DFT results

Formula, Space group, Case, experiment, Method, Result
NaAlSn5, P1, "temperature: 900, bands: hse06, carriers: holes, doping: 19", -, strained cells' stresses (r2SCAN+rVV10), longitudinal modulus used as AMSET input 72 GPa
BAs (boron arsenide), P63mc, -, -, TASK, theoretical TASK lowest direct band gap minus fundamental band gap 1.21 eV
ordered In0.25Ga0.75N, Cmc21, -, "In0.25Ga0.75N (alloy, P63mc): thermal conductivity = 2.8 W/(m K) (film, 608 nm, 295 K, time-domain thermoreflectance)", Boltzmann equation in r2SCAN, "r2SCAN BTE coherent share of κ_lat at room temperature 0.00 %; ratio of κ_L in the most conductive direction to that in the least conductive at room temperature (Boltzmann transport, r²SCAN) 1.15; lowest directional κ_L at room temperature (r2SCAN, phonon BTE) 64.29 W/m-K; average frequency-normalised phonon linewidth at room temperature (Boltzmann transport, r2SCAN) 0.30 %; r2SCAN direction-averaged lattice thermal conductivity κ_L at room temperature 70.5 W/m-K"
Ni2Be2P, I4mm, "(101) surface, no spin", -, r²SCAN, surface energy γ 1.20 J m⁻²
Ni2O(O2), R-3m, -, Ni2O(O2) (phase not stated): formation enthalpy = -489.5 kJ/mol, r2SCAN+U, formation enthalpy -0.93 eV atom⁻¹
PdTe2 (palladium ditelluride), Pnnm, -, "PdTe2 (P-3m1): electron–phonon coupling constant = 0.572 (by McMillan's formula, McMillan equation)", linear response in r2SCAN, λ 0.58
YbCu2Al, P63/mmc, -, -, r²SCAN, magnetization M 0.00 μ_B/atom
ScSbSe3, I4/m, carriers: electrons, -, HSE, HSE06 minimum same-k energy spacing from the lowest conduction band to the next near the conduction band minimum (up to 5 eV) 0.02 eV; HSE06 limited electron DOS mass 1.19 m_e